DFT results

When Mg5ZnP2BiAs (Amm2) (on the lattice of Cd5ZnP2BiAs) is calculated with r2SCAN+D3(BJ), the calculated smallest direct gap is 0.767 eV.
We ran WC on KMgLuN2 (P-4m2) (at 3 GPa) and found that its calculated smallest direct gap is 2.119 eV.
We ran TASK on ordered SnS1.5Se0.5 (P3m1) (+1.5% biaxial strain in the (0001) plane) and found that its calculated smallest direct gap is 1.674 eV.
When ordered In0.5Al0.5P (P3m1) is calculated with HSE06@PBE, the calculated smallest direct gap is 2.369 eV. In experiments on In0.5Al0.5P (alloy, F-43m), the smallest direct gap is 2.69 eV (film, 5 K).
We ran GGA-PBE on Li5AsO (F-43m) and found that its calculated smallest direct gap is 0.358 eV.
When rhombohedral antimony(III) iodide (R-3) (+1% biaxial strain in the (0001) plane) is calculated with HSE06@PBE, the calculated smallest direct gap is 2.556 eV. When unstrained SbI3 (R-3) is measured, the band gap is 2.3 eV.
We ran WC+SOC on cubic perovskite rubidium trifluorozincate (Pm-3m) (+0.5% biaxial strain in the (111) plane) and found that its calculated smallest direct gap is 4.602 eV.
When BiVSe4 (P2_1/m) (started as P21) is calculated with HSEsol, the calculated smallest direct gap is 1.512 eV.